{"compound": "W₆Ag", "space_group": "C2/m", "system": "(100) surface plane, 9.4 Å thin film", "method": "hybrid DFT (HSE06)", "electronic density of states near the Fermi level (within about 0.2 eV) [states/eV per atom]": 0.578}
{"compound": "Y₂FeZnC", "space_group": "P4/mmm", "method": "BLYP", "electronic density of states near the Fermi level (within about 0.4 eV) [states/eV per atom]": 0.516}
{"compound": "Pt₅SnP", "space_group": "P4/mmm", "system": "point defect V_Pt⁰ (12-fold site), periodic cell with 28 atoms", "method": "DFT (r2SCAN)", "electronic density of states near the Fermi level (within about 0.4 eV) [states/eV per atom]": 0.317}
{"compound": "CaZnSbH", "space_group": "R3m", "system": "(11-20) surface plane, 4.3 Å thin film", "method": "DFT (r2SCAN)", "electron affinity (EA) [eV]": 2.68}
{"compound": "ordered Si₀.₅Ge₀.₅O₂", "space_group": "I-4", "method": "DFT (r2SCAN)", "strong-absorption onset (α = 10 μm⁻¹) [eV]": 6.616, "reflectance at 589 nm [%]": 4.735, "n(589 nm)": 1.556, "k at 589 nm": 0.000, "n(193 nm)": 1.910}
{"compound": "Nb₄Co₂Ag", "space_group": "Cmmm", "method": "SOGGA11", "average volume per atom [A^3/atom]": 15.7}
{"compound": "Ca4Rh2Zn3", "space_group": "C2/m", "system": "(001) surface, 13.1 Å film", "method": "DFT (r2SCAN)", "theoretical band-gap energy [eV]": 0.00}
{"compound": "Nb₂Sn₃S₇Se₃", "space_group": "Cm", "system": "2D slab, 1L", "method": "DFT (r2SCAN)", "ionization potential [eV]": 5.72}
{"compound": "Y₅ScCu₄", "space_group": "P4/mmm", "system": "point defect V_Cu⁰ (site 1 of 2), periodic cell with 40 atoms", "method": "DFT (LDA)", "electronic density of states near the Fermi level (within about 0.4 eV) [states/eV per atom]": 1.059}
{"compound": "Y2GaTe", "space_group": "Cmcm", "system": "(001) surface, 10.3 Å film", "method": "DFT (r2SCAN)", "nearest-neighbor distance averaged over all atoms [Å]": 2.915, "film thickness measured between the outermost atomic centers [Å]": 8.832, "smallest interatomic separation [Å]": 2.625}
{"compound": "Ti₃VC₃", "space_group": "Cmcm", "system": "point defect Vac_Ti⁰ (site 2 of 2), 28-atom simulation cell, with respect to the elemental phases", "method": "r2SCAN+D3(BJ)", "formation energy [eV]": 7.40}
{"compound": "RhPdZnGa", "space_group": "P4mm", "system": "(110) surface plane, 8.6 Å thin film", "method": "r2SCAN+rVV10", "E_surf [J/m²]": 1.68}
{"compound": "β-InSe", "system": "point defect Te_In, 1 out of 16", "method": "r2SCAN0", "theoretical maximum bandgap in the neighbourhood of the Fermi energy [eV]": 1.905, "theoretical E_LUMO − E_HOMO [eV]": 1.905, "total spin magnetic moment of the cell [μ_B]": 1, "largest local spin magnetic moment μ_spin [μ_B]": 0.361, "experiment": "undoped InSe (P63/mmc): band gap = 1.34 eV (single crystal, 17 K, optical absorption edge)"}
{"compound": "Al₃B₃P₄As₂", "space_group": "Cm", "system": "point defect V_As⁰ (4-fold site), 48-atom simulation cell, with respect to the elemental phases", "method": "SevenNet-l3i5 (machine-learned potential)", "formation energy [eV]": 0.74}
{"compound": "ordered Zr₀.₅Ti₀.₅PtSi", "space_group": "Pmc2₁", "method": "DFT (r2SCAN)", "electronic density of states near the Fermi level (within about 0.4 eV) [states/eV per atom]": 0.321}
{"compound": "NbSn₂PtS₈", "space_group": "P2/m", "system": "2D slab, 1L", "method": "rVV10", "energy of cleavage [J/m²]": 0.38}